DFT results

compound	symmetry	system	theory	volume [Å³ per atom]	experiment
KBaHgAs	F-43m	-	PBEsol+D3(BJ)	29.0	-
tetragonal LaSc₂Cu	P4mm	-	GGA-PBEsol	23.1	-
orthorhombic SrGa₂S₂Se₂	Cccm	-	SevenNet-l3i5 (machine-learned potential)	26.2	-
Mg2Zn3S5	R3m	-	GGA-PBEsol	20.5	-
SnGe3	R3m	+0.5% biaxial strain in the (0001) plane	optB88-vdW	27.9	-
tetragonal Ba₂IrZnN	P4/mmm	+2% uniaxial strain along [110]	MACE-MPA-0 (machine-learned potential)	26.9	-
MgIr3	Imm2	-1.5% biaxial strain in the (001) plane	GGA-PBEsol	14.0	-
trigonal Hf₂SnO₆	P-31m	-	WC	12.2	-
cubic La₆Al₂O	Fm-3m	-0.75% uniaxial strain along [110]	HISS	29.4	-
tetragonal Ba₂TaSnO₆	P4/mmm	+1.5% uniaxial strain along [110]	TM	14.7	-
BaY2O2	I4/mmm	-	LAK	30.1	-
orthorhombic PtAu₅	Cmmm	-2.4% biaxial strain in the (100) plane	GGA-PBEsol	16.4	-
trigonal TiSn₂S₃Se₃	P3m1	-	HSE06+D3(BJ)	21.9	-
orthorhombic MgTiRuIr	Imm2	-	GGA-PBEsol	14.3	-
body-centered cubic K	-	+1% biaxial strain in the (001) plane	r2SCAN+rVV10	75.0	unstrained K (Im-3m): volume 72.23 Å³/atom (78 K, diffraction)
orthorhombic Zn₂PtO₄	Cmmm	-	MACE-MPA-0 (machine-learned potential)	11.9	-